CsBa2Pd2Si15 [F-43m] | r2SCANh | net moment 0.00 μB/atom
indium monotelluride [P63/mmc, no. 194] | HSE06 | calculated band gap 1.03 eV; vs lab value: InTe (P63/mmc): band gap 1.8 eV (film, 2 layers, scanning tunnelling spectroscopy)
PtZn4 [Cm], (001) surface | r²SCAN | surface energy 1.23 J/m2
zirconium nitride [P63/mmc, no. 194], wavelength: 800, thickness: 10 | GGA-PBEsol | yellowness b* 3 | chroma C* 3 | share of sunlight that a flat surface absorbs 52 % | transmittance of daylight through a film 10 nm thick 52 % | width of the hyperbolic range of photon energy 0.15 eV | contrast of the reflectance between polarisations at 800 nm 60 points
Heusler Pd2YSb | r²SCAN | Fermi velocity 5.70 10⁵ m/s
In7Tl6NaS14 [R-3, no. 148], temperature: 600, bands: hse06, carriers: electrons, doping: 19 | derived from AMSET without the carriers' screening of phonons (r2SCAN's bands fitted to HSE06's, with spin-orbit coupling), and from the phonons' Boltzmann equation (r2SCAN) | peak figure of merit with electrons at 600 K for the lattice scaled from 300 K 0.84
FeBi25O39 [P1, no. 1], (01-1) slab | r2SCAN+U | surface energy 0.56 J/m2
GaYH2 [Cmcm, no. 63], (130) slab | r2SCAN+rVV10 | surface energy 0.95 J/m2
high-temperature WLa2O6 | r2SCAN, at 300 K with vibrations | volume at 300 K with vibrations by r2SCAN 15.23 Å³ per atom; vs lab value: volume 15.04 Å³/atom (298 K, diffraction)
Mn2B2H [I41/amd, no. 141], (107) slab | r²SCAN | work function 4.80 eV
Co2ZrH4 [Fd-3m, no. 227] | r²SCAN | density 6.66 g/cm³ | energy above competing phases 202 meV/atom | cohesive energy 3.60 eV/atom | states at Fermi level 0.31 per eV per atom
ScSbS3 [R3m] | r2SCAN+rVV10 | bulk modulus 40 GPa
Nd3GeS2 [Immm, no. 71] | r²SCAN | mean ε2 of the transitions between bands from 800 to 2500 nm 6.3 | mean absorption of a small sphere in water from 700 to 1350 nm 12.9 μm² per μm³ | mean absorption of a small sphere in water from 400 to 700 nm 16.3 μm² per μm³
La2AlI3 [P-3m1] | GGA-PBEsol (remark: the magnetic order is undecided) | largest atomic moment 0.36 μB | magnetisation 0.05 T | size of the spin polarisation at Fermi level 13 % | lead of parallel spins over the best other order 0.0 meV per magnetic atom
NaLiMnTe2 [P3m1] | r2SCAN+rVV10 | bulk modulus 28 GPa
As2Te [R-3, no. 148] | HSE06+D3 | net moment 0.00 μB/atom